crystal & space group & system & experimental value & method & remark & result \\
\hline
TaZr2HfSi4 & Pmmm, no. 47 & P = 1.5 GPa & - & DFT (PBE) & - & density of states N(E) averaged over approximately E_F ± 0.2 eV 0.490 states/eV per atom \\
NbTaC2 & P4/mmm & - & - & DFT (PBE) & - & density of states N(E) averaged over approximately E_F ± 0.2 eV 0.340 states/eV per atom; average band velocity magnitude at E_F 8.560 10⁵ m/s; arithmetic mean of the Voigt and Reuss shear moduli 214.3 GPa; isotropic Young's modulus in the Voigt–Reuss–Hill (VRH) scheme 523.5 GPa; C11 587.9 GPa; C12 220.9 GPa \\
CrFeO4 & - & two-dimensional (2D) nanosheet, uniaxially strained in-plane by +3%, normal to a shortest lattice vector & - & DFT (PBE) & - & density of states N(E) averaged over approximately E_F ± 0.2 eV 0.856 states/eV per atom; spin polarization near the Fermi level -18.47 %; max. atomic spin moment m_s 1.849 Bohr magnetons; strain energy E_s 5.346 meV atom⁻¹; uniaxial membrane stress (negative in compression) 2.729 N/m \\
cubic K3Sb & Fm-3m, no. 225 & P = 1 GPa & - & DFT (LDA) & doubtful & hole effective mass (harmonic mean over directions) 0.828 m₀ \\
ReNbS4 & P-6m2, no. 187 & - & - & PBE+D3(BJ) & - & density of states N(E) averaged over approximately E_F ± 0.2 eV 0.711 states/eV per atom; spin polarization near the Fermi level 9.73 %; max. atomic spin moment m_s 0.213 Bohr magnetons \\
L10 PdFe & P4/mmm, no. 123 & P = 1.5 GPa & PdFe (L1_0, P4/mmm) at ambient pressure: a = 2.73, c = 3.73 Å (small primitive tetragonal cell) & DFT (r2SCAN) & - & lattice constant a 2.702 Å; lattice parameter c 3.724 Å; density ρ 9.912 g/cm3; ⟨d_NN⟩ 2.668 Å \\
La2ZnTi3O10 & I-4m2 & at 12 GPa & - & DFT (PBE) & - & relative volume variation -7.984 % \\
CdBa3P2O & P4/mmm, no. 123 & in the Ba3ZnP2O lattice & - & DFT (PBE) & - & calculated minimum direct band gap 0.626 eV \\
Fe6CoPt & P4/mmm & +1% biaxial strain in the (001) plane & - & DFT (PBEsol) & - & calculated E_gap 0.00 eV \\
VHfO4 & Cmmm, no. 65 & - & - & LAK & - & net magnetization 0.17 μ_B/atom \\
bcc Sn & Im-3m, no. 229 & P = 0.5 GPa & Sn (I41/amd) at ambient pressure: volume 27.06 Å³/atom (298 K, diffraction) & WC & - & V/N 26.0 Å³/atom \\
Ga3InP4 & Cm, no. 8 & - & - & GFN1-xTB (tight binding) & - & θ_D from the mean sound velocity 349.5 K \\
GaAl5P6 & P31m, no. 157 & -1.6% biaxial strain parallel to (0001) & - & PET-MAD-S 1.6 (machine-learned potential) & without LO-TO splitting & maximum zone-center phonon frequency (no LO-TO splitting) 456 1/cm \\
TiZr2HfO8 & P-42m, no. 111 & - & - & hybrid DFT (HSE06) & - & calculated minimum direct band gap 5.080 eV \\
Ge3Si11 & R3m, no. 160 & - & - & DFT (PBEsol) & - & C33 180.4 GPa; C44 53.83 GPa; VRH Poisson's ratio 0.214; Vickers hardness (empirical model) 9.049 GPa; polycrystalline longitudinal elastic wave velocity v_l 7.429 km s⁻¹; transverse sound velocity v_t of the polycrystalline aggregate 4.481 km s⁻¹ \\
ZnMg3F8 & Pmmm, no. 47 & - & - & DFT (PBEsol) & - & V/N 11.1 Å³/atom \\
Ta2ScYO8 & P2, no. 3 & +1% [010] uniaxial strain & - & DFT (PBEsol) & - & calculated minimum direct band gap 4.150 eV \\
HfZr2VN4 & Pmm2 & -1.2% uniaxial strain along [010] & - & DFT (PBE) & - & density of states N(E) averaged over approximately E_F ± 0.2 eV 0.453 states/eV per atom; spin polarization near the Fermi level 22.09 %; max. atomic spin moment m_s 1.414 Bohr magnetons; strain energy E_s 2.822 meV atom⁻¹; applied uniaxial stress (σ > 0 for tension) -6.515 GPa \\
Nb5C2N3 & R-3m & - & - & DFT (PBE) & - & density of states N(E) averaged over approximately E_F ± 0.2 eV 0.434 states/eV per atom \\
Cu3CSe & Amm2, no. 38 & - & - & DFT (PBE) & - & V/N 13.0 Å³/atom \\
AlAg2Co & P3m1, no. 156 & - & - & PET-OMat-S (machine-learned potential) & - & wavenumber of the lowest-lying optical phonon at the Brillouin zone centre (negative if imaginary) 55.18 1/cm \\
MoTi & R-3m, no. 166 & - & - & DFT (LDA) & - & enthalpy of formation 0.15 eV per atom \\
CuPdLi & Imma, no. 74 & - & - & SevenNet-0 (machine-learned potential) & - & arithmetic mean of the Voigt and Reuss shear moduli 30.36 GPa; isotropic Young's modulus in the Voigt–Reuss–Hill (VRH) scheme 82.77 GPa; VRH Poisson's ratio 0.363; polycrystalline longitudinal elastic wave velocity v_l 4.726 km s⁻¹; transverse sound velocity v_t of the polycrystalline aggregate 2.190 km s⁻¹; θ_D from the mean sound velocity 294.7 K \\
LaOBiTe2 & P4/nmm, no. 129 & - & - & PBE+D3(BJ) & - & bulk modulus K 56 GPa \\
CrO3 & Ama2 & +2% uniaxial strain along [100] & - & DFT (r2SCAN) & doubtful & average electron effective mass 5.01 m₀ \\
Ti2PbSrO6 & P4/mmm, no. 123 & -1% biaxial strain parallel to (001) & - & hybrid DFT (HSE06) & - & calculated minimum direct band gap 3.320 eV \\
SnGeTe4 & P-3m1, no. 164 & - & - & DFT (LDA) & - & bulk modulus K 57 GPa \\
GeSiO4 & Cmmm, no. 65 & +3% strain along the [100] axis, no transverse cell relaxation & - & DFT (r2SCAN) & - & calculated E_gap 3.67 eV \\
AlGaCo2 & P4/mmm, no. 123 & +3% [110] uniaxial strain & - & DFT (PBE) & - & wavenumber of the lowest-lying optical phonon at the Brillouin zone centre (negative if imaginary) 167.2 1/cm \\
Si2GeSn & R3m, no. 160 & -2.4% biaxial strain parallel to (0001) & - & DFT (PBEsol) & - & ε_⊥ (normal to the (0001) plane) 1.303 % \\
SnSi3 & P3m1, no. 156 & - & - & PET-OMAD-S (machine-learned potential) & - & V/N 23.2 Å³/atom \\
HgCd7Se8 & P3m1, no. 156 & - & - & Stillinger-Weber (force field) & - & bulk modulus K 53 GPa \\